DFT results

Formula & Space group & Case & lab value & Method & Remark & Result \\
\hline
ordered Cd₀.₂₅Hg₀.₅Zn₀.₂₅S & P3m1, no. 156 & - & - & DFT-r2SCAN & - & lowest ω_opt(Γ) (< 0 if imaginary) 19.58 1/cm; orientation-averaged phonon thermal conductivity at 300 K 1.112 W m-1 K-1; κ_lat ⊥ c at 300 K 1.342 W m-1 K-1; direction-averaged lattice contribution to the thermal conductivity at 300 K with every element isotopically pure 1.123 W m-1 K-1 \\
Ti4AuAsC2 & P-6m2 & on the lattice of Ti4AuAsN2 & - & DFT-r2SCAN & - & nearest-neighbor distance averaged over all atoms 2.263 Å; avg. NN distance at the C site (6 neighbors) 2.124 Å \\
VAgZn2 & P4/mmm & - & - & PET-OMAD-S (machine-learned potential) & - & enthalpy of formation -0.01 eV/atom \\
OsThH₆ & R-3m, no. 166 & - & - & DFT-r2SCAN & without LO-TO splitting & maximum zone-center phonon frequency (no LO-TO splitting) 2121 1/cm \\
Al₂Sr₃As₄ & C2/c, no. 15 & -0.75% biaxial strain parallel to (100) & - & DFT-PBEsol & doubtful & mean high-frequency relative permittivity 9.642; static refractive index n(0) averaged over directions 3.105 \\
Au2HgSnTe4 & I-42m & - & - & DFT-HSE06 & - & enthalpy of formation -0.18 eV/atom \\
α-Ti & P6₃/mmc, no. 194 & uniaxial strain ∥ [1-100]: -1.6% & unstrained Ti (P63/mmc): band gap = 0 eV (a metal, no gap) & vdW-DF3-opt2 & - & theoretical Eg 0.00 eV \\
Y₄AsBiSb₂ & Cmmm, no. 65 & under biaxial strain of -3.6% in the (001) plane, other dimensions fixed & - & DFT-HSE06 & - & lowest ω_opt(Γ) (< 0 if imaginary) 65.57 1/cm \\
TiSi₃C₄ & P3m1, no. 156 & - & - & GFN1-xTB (tight binding) & - & effective mass of electrons 1.77 m_e \\
Ni₂Lu₂Te & P-6m2, no. 187 & - & - & DFT-PBEsol & - & elastic tensor component C33 129.2 GPa; elastic tensor component C44 36.92 GPa; VRH Poisson's ratio 0.343; polycrystalline longitudinal sound velocity 3.665 km s⁻¹; speed of sound (shear waves, polycrystal) 1.793 km s⁻¹; Debye characteristic temperature from elastic data 219.2 K \\
AlLu₂ScO₆ & C2/m, no. 12 & - & - & DFT-HSE06 & - & V/N 11.1 Å^3/atom \\
SnAuLa & P6₃mc, no. 186 & under biaxial strain of +2% in the (0001) plane, other dimensions fixed & - & DFT-PBEsol & - & theoretical Eg 0.00 eV \\
Sn₂HgSe₂Te & P3m1, no. 156 & cell parameters taken from PbSn₂Se₂Te & - & DFT-HSE06 & doubtful: a control may not isolate what it is meant to, or may not be quite as described & theoretical smallest direct gap 1.113 eV \\
MgZn4Se3Te2 & R3m & +2% biaxial strain in the (0001) plane, other dimensions held & - & DFT-r2SCAN & - & theoretical Eg 1.08 eV \\
Al₃PtTi₂ & R-3m, no. 166 & - & - & TPSS & - & density of electronic states g(E) within roughly 0.2 eV on either side of the Fermi level 0.947 states/eV per atom \\
ZnCu₂Au & I4/mmm, no. 139 & - & - & HSEsol & - & density of electronic states g(E) within roughly 0.2 eV on either side of the Fermi level 0.225 states/eV per atom; mean magnitude of the group velocity on the Fermi surface 14.63 10⁵ m/s \\
Al₂GaBAs₄ & Amm2, no. 38 & - & - & GFN1-xTB (tight binding) & - & Debye characteristic temperature from elastic data 330.6 K \\
InKSTe & Cc, no. 9 & cell parameters taken from AgInSTe & - & DFT-PBEsol & - & theoretical Eg 1.22 eV \\
AuCs₄HCl₂ & P2/m, no. 10 & uniaxial strain ∥ [010]: +1.5% & - & DFT-r2SCAN & - & lowest ω_opt(Γ) (< 0 if imaginary) 22.18 1/cm \\
CaNa₂SbH & P4/mmm, no. 123 & - & - & DFT-r2SCAN & - & theoretical Eg 0.92 eV \\
InBi₂O₄F & C2/m, no. 12 & - & - & DFT-r2SCAN & - & effective mass of electrons 0.49 m_e \\
Ta3Ru4Cu & Pmmm & +4.5% uniaxial strain along [001] & - & MACE-MPA-0 (machine-learned potential) & - & V/N 15.4 Å^3/atom \\
CClN & Pmmn, no. 59 & - & volume = 21.63 Å³/atom (diffraction) & PET-OMAD-S+D3(BJ) (machine-learned potential) & - & V/N 19.1 Å^3/atom \\
ZnAgMg₂Ba & I4mm, no. 107 & - & - & DFT-HSE06 & - & theoretical Eg 0.00 eV \\